Computed values

- nickel (Fm-3m): DFT-PBE bulk modulus 198 GPa [experiment: bulk modulus 190.3 GPa (mean of published measurements)]
- ZB gallium arsenide: PET-OMat-S (machine-learned potential) cell volume per atom 23.8 Å^3/atom [experiment: volume 22.59 Å³/atom (diffraction)]
- ordered Cs₀.₅Li₀.₅TaO₃ (Pmm2): r2SCAN+rVV10 harmonic mean of the directional hole effective masses 1.431 m_e
- Ta₂NbW₂C₅ (R-3m): LAK DOS within ~0.2 eV of EF 0.299 states/eV per atom